rock-salt InP (Fm-3m)
functional: r²SCAN
unit-cell edge length a: 5.495 Å
density: 5.835 g/cc
mean nearest-neighbor separation: 2.748 Å
d_min(In–first shell): 2.748 Å
longest In–neighbour distance in the first coordination sphere: 2.748 Å
expt.: InP (cubic -43m, F-43m): density = 4787 kg/m³

Ag2Au3 (C2/m), at 8 GPa
functional: r²SCAN
unit-cell edge length a: 9.465 Å
b: 2.860 Å
lattice constant c: 7.005 Å
density: 16.20 g/cc
mean nearest-neighbor separation: 2.850 Å
d_min(Ag–first shell): 2.850 Å

Sc2AsTe (R-3m)
functional: r²SCAN
unit-cell edge length a: 3.982 Å
lattice constant c: 20.04 Å
density: 5.294 g/cc
mean nearest-neighbor separation: 2.777 Å

OsO4 (osmium tetroxide) (I-42m)
functional: HSE06+D3
unit-cell edge length a: 4.678 Å
lattice constant c: 8.099 Å
density: 4.763 g/cc
expt.: OsO4 (monoclinic, C2/c): density = 4.906 g/cm³ (295 K)

TiS2 (titanium disulfide) (P63mc), +1.6% (0001) biaxial strain
functional: r²SCAN+D3(BJ)
unit-cell edge length a: 3.458 Å
lattice constant c: 11.52 Å
density: 3.117 g/cc
mean nearest-neighbor separation: 2.428 Å
d_min(S–first shell): 2.427 Å
longest S–neighbour distance in the first coordination sphere: 2.431 Å
expt.: unstrained TiS2 (P-3m1): density = 3.22 g/cm³ (approximate)

Ga3Al2AsSb4 (Imm2), +0.75% uniaxial strain along [010]
functional: HSE
unit-cell edge length a: 4.284 Å
b: 4.321 Å
lattice constant c: 30.16 Å
density: 4.909 g/cc
mean nearest-neighbor separation: 2.613 Å
d_min(As–first shell): 2.523 Å

CuAg2Mo2 (I4mm), at 12 GPa
functional: r²SCAN
unit-cell edge length a: 2.625 Å
lattice constant c: 20.85 Å
density: 10.89 g/cc
mean nearest-neighbor separation: 2.625 Å
d_min(Cu–first shell): 2.625 Å
longest Cu–neighbour distance in the first coordination sphere: 2.664 Å

ZrS2 (zirconium disulfide) (R-3m), +2% (0001) biaxial strain
functional: r²SCAN+D3(BJ)
unit-cell edge length a: 3.746 Å
lattice constant c: 35.00 Å
density: 3.638 g/cc
mean nearest-neighbor separation: 2.579 Å
d_min(Zr–first shell): 2.578 Å
longest Zr–neighbour distance in the first coordination sphere: 2.579 Å
expt.: unstrained ZrS2 (P-3m1): density = 3.81 g/cm³

Cu2CdSnS2Se2 (C2), +0.75% biaxial strain in the (001) plane
functional: r²SCAN
unit-cell edge length a: 12.61 Å
b: 5.749 Å
lattice constant c: 5.677 Å
density: 5.247 g/cc
mean nearest-neighbor separation: 2.387 Å
d_min(S–first shell): 2.288 Å

GaMgSrGe2 (I-4m2)
functional: GGA-PBEsol
unit-cell edge length a: 4.309 Å
lattice constant c: 11.83 Å
density: 4.944 g/cc
mean nearest-neighbor separation: 2.804 Å

NbKS2 (P63/mmc)
functional: r²SCAN
unit-cell edge length a: 3.461 Å
lattice constant c: 15.54 Å
density: 4.039 g/cc
mean nearest-neighbor separation: 2.661 Å
expt.: a = 3.345, c = 16.22 Å (diffraction)

ordered Al0.5In0.5P0.25As0.25Sb0.5 (Fmm2), +2% [100] uniaxial strain
functional: HSE
unit-cell edge length a: 8.682 Å
b: 8.620 Å
lattice constant c: 12.05 Å
density: 4.664 g/cc
mean nearest-neighbor separation: 2.547 Å
d_min(P–first shell): 2.452 Å